Computed values

According to LDA, a neutral oxygen vacancy (3-fold site) in baddeleyite (ZrO2) (24 atoms/cell) has a calculated widest gap near the Fermi level of 2.840 eV and a calculated gap between filled and empty levels of 0.497 eV. Experiment gives undoped ZrO2 (P21/c) a band gap of 5.5 eV.

According to rSCAN, ZrTaNbMo3C6 (Pm) (remark: doubtful: it includes the strain energy of another functional's geometry) has an energy of mixing from ZrTa2Mo3C6 and ZrNb2Mo3C6 in the P2/m structure of -1.031 meV/atom.

At the PBEsol level, pyrite-type PtBi2 (Pa-3) shows a volume of 25.3 Å³/atom. As measured, PtBi2 (Pa-3) has a volume of 25.09 Å³/atom (diffraction).

At the PBEsol level, a (10-10)-oriented slab of PtCrSb2 (~7 Å thick, outermost Sb replaced by P) shows a density of states within about 0.2 eV of the Fermi level of 0.572 states/eV per atom, a spin polarisation near the Fermi level of 23.49 % and a largest spin moment on one atom of 2.919 μB.

At the PBE+D3(BJ) level, GaAl2Sb3 (Imm2) shows a calculated widest gap near the Fermi level of 0.905 eV and a calculated gap between filled and empty levels of 0.905 eV.

At the PBEsol level, a two-dimensional crystal of GaSe shows a mean electron mass of 0.15 m_e.

At the r2SCAN level, ordered Cd0.75Zn0.25O (C2/m) shows a calculated smallest direct gap of 0.288 eV. In experiments on Cd0.75Zn0.25O (alloy, Fm-3m), the optical gap is 2.8 eV.

According to PBE, the (010) surface of IrCu5Al4 (C2/m) (4.0 Å film) has a density of states within about 0.2 eV of the Fermi level of 0.582 states/eV per atom.

According to PET-OMat-S (machine-learned potential), a neutral C vacancy (5-fold site) in rhombohedral Al4C3 (R-3m) (28-atom cell, C-rich) has a defect formation energy of 2.04 eV.

According to SevenNet-l3i5 (machine-learned potential), the (11-20) surface of InAlN2 (P3m1) (5.0 Å film) has a surface energy of 1.36 J/m2.

At the RPBE level, RbMg4YSb4 (P2/m) shows a calculated band gap of 0.37 eV.

According to r2SCAN, the (001) Ti2CrN3 surface (Immm) (13.2 Å thick) has a work function of 3.29 eV.

At the rev-vdW-DF2 level, HfSnS4 (Imma) shows a hole mass (harmonic mean over directions) of 0.322 m_e.

According to PBE, the (010) Ir3Pt surface (Pmmn) (3.8 Å thick) has a density of states within about 0.2 eV of the Fermi level of 1.686 states/eV per atom.

At the PBE level, HfZr2TiO8 (C222) (remark: doubtful: it includes the strain energy of another functional's geometry) shows an energy of formation of -3.33 eV/atom.

At the r2SCAN level, a (101)-oriented slab of NiFe (film thickness ~10 Å, {111}-oriented with respect to the parent cubic axes, Ru in place of the outermost Fe) shows a density of states within about 0.2 eV of the Fermi level of 0.634 states/eV per atom, a spin polarisation near the Fermi level of -29.21 % and a largest spin moment on one atom of 3.014 μB.